First-principles data

| Compound | Space group | System | Functional | Result | expt. |
|---|---|---|---|---|---|
| Ni3CoSi8 | C2/m, #12 | +1% (100) biaxial strain | GGA-PBEsol | lattice constant a 12.49 Å; lattice constant b 3.831 Å; lattice constant c 6.611 Å; density 4.904 g/cm³; mean distance to the nearest neighbour 2.308 Å; shortest distance from Ni to its first shell of neighbours 2.301 Å | - |
| VWN2 | P-6m2 | - | GGA-PBE | formation energy -0.71 eV/atom | - |
| TiHfY2O7 | Cm, #8 | -1% (010) biaxial strain | GW (G0W0 from PBE) | theoretical smallest direct gap 6.282 eV | - |
| SnO2 | P63/mmc, #194 | - | GGA-PBE | volume 29.5 Å³/atom | SnO2 (P42/mnm): volume = 11.91 Å³/atom (diffraction) |